{"compound": "Ag5F4Cl", "space_group": "I4/m, No. 87", "method": "MS0", "calculated smallest direct gap [eV]": 0.571}
{"compound": "Zr2N2Te", "space_group": "Immm, No. 71", "method": "r²SCANh", "calculated smallest direct gap [eV]": 1.393, "median energy of the optical transitions [eV]": 4.964}
{"compound": "PtTi4S10", "space_group": "C2/m, No. 12", "system": "using the Sn4PtS10 cell parameters", "method": "r²SCAN+rVV10", "calculated smallest direct gap [eV]": 0.722}
{"compound": "Al4Ga3InN8", "space_group": "P3m1, No. 156", "system": "+0.75% uniaxial strain parallel to [0001]", "method": "PBEsol", "calculated smallest direct gap [eV]": 1.255}
{"compound": "chalcopyrite GaCuS2", "system": "+1.5% uniaxial strain parallel to [100]", "expt.": "unstrained GaCuS2 (chalcopyrite, I-42d): band gap 2.5 eV", "method": "PBE0", "calculated smallest direct gap [eV]": 2.819}
{"compound": "Pb5S2SeTe2", "space_group": "I4mm", "system": "+2.4% biaxial strain in the (110) plane", "method": "LAK", "calculated smallest direct gap [eV]": 1.169}
{"compound": "AlKFr2Cl6", "space_group": "Fm-3m, No. 225", "method": "AK13", "calculated smallest direct gap [eV]": 6.778}
{"compound": "Al3In3P4As2", "space_group": "P3m1, No. 156", "system": "+1% equibiaxial strain in (0001)", "method": "HSE06", "calculated smallest direct gap [eV]": 1.756, "hole mass (harmonic mean over directions) [m_e]": 0.287}
{"compound": "15R-ZnS", "expt.": "ZnS (sphalerite, F-43m): band gap 3.8 eV (p-type)", "method": "r2SCAN", "calculated smallest direct gap [eV]": 2.749}
{"compound": "TaRb2SBr5", "space_group": "I4mm, No. 107", "method": "evGW@r²SCAN", "calculated smallest direct gap [eV]": 4.791}
{"compound": "Sn2CsBr5", "space_group": "I4/mcm, No. 140", "system": "+3% [110] uniaxial strain, lateral dimensions fixed", "expt.": "unstrained Sn2CsBr5 (I4/mcm): optical gap 3.3 eV (powder, diffuse reflectance)", "method": "HSE06", "calculated smallest direct gap [eV]": 3.351}
{"compound": "SnMg4Te4Se", "space_group": "Cm, No. 8", "method": "HSE06", "calculated smallest direct gap [eV]": 2.180}
{"compound": "Cd2SnPb3Se6", "space_group": "P-3m1, No. 164", "method": "PBEsol", "calculated smallest direct gap [eV]": 0.233}
{"compound": "Ag5PO4F2", "space_group": "Amm2, No. 38", "system": "+3% [100] uniaxial strain, lateral dimensions fixed", "method": "HSE06", "calculated smallest direct gap [eV]": 2.056, "energy relative to the unstrained cell [meV/atom]": 3.663, "uniaxial stress, positive in tension [GPa]": 2.952}
{"compound": "SeO2", "space_group": "Pmc21, No. 26", "system": "+1.5% equibiaxial strain in (100)", "method": "TASK", "calculated smallest direct gap [eV]": 4.999}
{"compound": "FeRuP4", "space_group": "P2/m, No. 10", "system": "+1% equibiaxial strain in (001)", "method": "r2SCAN", "calculated smallest direct gap [eV]": 0.735}